DFT results

[HSE06 with independent particles, at long wavelengths] AgMgGaSe₃ (silver magnesium gallium selenide) in C222₁, wavelength: 520: HSE06 independent-particle refractive index in the long-wavelength limit = 2.38, Δn(ω→0) (IPA on HSE06 bands) = 0.051
[HSE06 with independent particles, at long wavelengths] cubic perovskite KMgF₃, wavelength: 165: HSE06 independent-particle refractive index in the long-wavelength limit = 1.40, Δn(ω→0) (IPA on HSE06 bands) = 0.000; vs expt.: refractive index 1.404 (powder, at 589 nm, grain immersion)